Calculated properties

[revPBE] body-centered cubic nickel: volume = 11.2 Å³ per atom; vs experiment: Ni (Fm-3m): volume = 10.94 Å³/atom (293 K, diffraction)
[PET-OMat-S (machine-learned potential)] Nb2TiVO8 in C2/m: shear modulus (Hill average) = 79.90 GPa, Young's modulus (Hill average) = 209.9 GPa, Poisson's ratio (Hill average) = 0.313, longitudinal speed of sound in a polycrystal = 7.725 km/s, transverse speed of sound in a polycrystal = 4.027 km/s, elastic Debye temperature = 592.8 K
[r²SCAN] Mg2CrMn2O8 in No. 31: largest spin moment on one atom = 2.920 μB
[GGA-PBEsol] InAl3As4 in Cm: calculated band gap = 1.17 eV
[EDIP (force field)] 33R-SiC in R3m, -2% uniaxial strain along [1-100]: energy relative to the unstrained cell = 5.083 meV/atom, uniaxial stress, positive in tension = -7.851 GPa
[DFT-LDA] KLiBi2O6 in No. 155, ε_[1-100] = -2%, uniaxial (remark: doubtful: the gap is so narrow that the bands may be crossed or inverted): calculated band gap = 0.14 eV
[MACE-MPA-0 (machine-learned potential)] epsilon-triiron nitride, biaxially strained by -2% in the (11-20) plane: volume = 10.0 Å³ per atom; vs experiment: unstrained Fe3N (P6322): volume = 10.58 Å³/atom (diffraction)
[DFT-LDA] MgZn2Te3 in No. 156, biaxially strained by +0.8% in the (11-20) plane: calculated smallest direct gap = 1.103 eV
[r²SCAN] Au6SbAsO8 in No. 195, lattice fixed to that of Ag6SbAsO8: density of states within about 0.4 eV of the Fermi level = 0.483 states/eV per atom
[PBE+D3(BJ)] 4H-tin(IV) sulfide, +1.6% biaxial (0001) strain at constant perpendicular cell length: static dielectric constant = 15.5; vs experiment: unstrained SnS2 (P-3m1): static permittivity = 6.2 (along c)
[DFT-LDA] RhNiAl2 in No. 123 (remark: doubtful: it includes the strain energy of another functional's geometry): formation energy = -0.85 eV per atom
[WC] AuAg2Sn3 in Cmmm: density of states within about 0.2 eV of the Fermi level = 0.379 states/eV per atom
[optB88-vdW] CoPd2Pt in No. 10, lattice fixed to that of CoPd2Ni: calculated band gap = 0.00 eV
[GGA-PBE] GeSi5N8 in No. 82, biaxially strained by -3% in the (001) plane: volume = 9.8 Å³ per atom
[GGA-PBEsol] Ta8Nb2Ge5 in No. 12: formation energy = 0.04 eV per atom
[rev-vdW-DF2] SrFeCO2 in No. 123: volume = 11.7 Å³ per atom